First-principles data

PBEsol predicts that ScMn2Si2 [I4/mmm] has a lattice parameter a of 3.727 angstrom, a length of lattice vector c of 10.16 angstrom, a theoretical density of 4.964 g cm⁻³ and an average nearest-neighbour interatomic distance of 2.426 angstrom.
As measured, unstrained MgMoN2 (P63/mmc) has a = 2.911, c = 10.55 Å (298 K, diffraction). r2SCAN predicts that layered hexagonal MgMoN2 (+1.6% [11-20] uniaxial strain) has a lattice parameter a of 2.913 angstrom, a length of lattice vector c of 10.50 angstrom, a theoretical density of 6.317 g cm⁻³, an average nearest-neighbour interatomic distance of 2.119 angstrom, a distance from nitrogen to the closest atom in its first coordination shell of 2.112 angstrom and a longest N bond length in the first coordination shell of 2.161 angstrom.